{"formula": "triclinic YIn2Ga9N12", "sg": "P1", "xc": "DFT (PBE)", "average volume per atom [Å^3/atom]": 13}
{"formula": "Hf3S5Se", "case": "two-dimensional (2D) nanosheet", "xc": "hybrid DFT (HSE06)", "CBM depth below vacuum [eV]": 4.8}
{"formula": "(110) cubic MnZn surface", "sg": "Pm-3m", "case": "8.3 Å thick layer", "xc": "DFT (PBEsol)", "work function [eV]": 4.7}
{"formula": "trigonal ZrTa2C3", "sg": "P-3m1", "case": "neutral C monovacancy (next to 6 Ta), 24-atom supercell, referenced to the pure elements", "xc": "DFT-LDA", "remark": "doubtful: it includes the strain energy of another functional's geometry", "defect formation enthalpy ΔHf [eV]": 1.0}
{"formula": "C15 CaIr2", "case": "neutral Ir-on-Ca antisite, supercell of 24 atoms, under calcium-rich conditions", "xc": "DFT (PBE)", "remark": "doubtful: it includes the strain energy of another functional's geometry", "defect formation enthalpy ΔHf [eV]": 3.9}
{"formula": "Ge", "xc": "PET-MAD-S 1.6 (machine-learned potential)", "isotropic aggregate VP [km/s]": 4.537, "polycrystalline shear wave velocity [km/s]": 2.618, "Debye temperature from elastic constants [K]": 304.3, "experiment": "longitudinal speed of sound 5.41 km/s, transverse speed of sound 3.1 km/s (293 K), Debye temperature 370 K (diamond structure, approximate value)"}
{"formula": "anatase TiO2", "sg": "I41/amd", "xc": "HSEsol", "calculated largest energy gap near the Fermi level [eV]": 3.598, "calculated HOMO-LUMO energy gap ΔEHL [eV]": 3.598, "experiment": "optical gap 3.2 eV (the edge, not the first allowed direct transition, at room temperature, by optical absorption)"}
{"formula": "(010) orthorhombic TiGeO4 surface", "sg": "Cmmm", "case": "9.6 Å thick layer", "xc": "PBE+U", "remark": "doubtful: it includes the strain energy of another functional's geometry", "surface energy γ [J/m^2]": 1.1}
{"formula": "(001) monoclinic CoPt surface", "sg": "C2/m", "case": "4.4 Å thick layer", "xc": "DFT (PBEsol)", "magnetization M [μB per atom]": 1.2}
{"formula": "triclinic ZnCd3Ge2Si2O12", "sg": "P1", "xc": "MACE-MPA-0 (machine-learned potential)", "ΔHf [eV per atom]": -1.8}
{"formula": "Sn3Ge", "sg": "P3m1", "case": "(11-20) surface, 9.1 Å film, hydrogen-capped", "xc": "DFT-LDA", "ionisation energy [eV]": 4.8}
{"formula": "monoclinic LuNbS6", "sg": "Pm", "case": "two-dimensional (2D) nanosheet, 2-layer-thick film", "xc": "vdW-DF-cx", "remark": "doubtful", "work function [eV]": 5.9}